Benchmark for Ni2Ta11Se8 (Pnnm)

Volume
- calculated, r2SCAN: 19.28 Å³/atom
- lab: 18.81 Å³/atom (293 K, diffraction)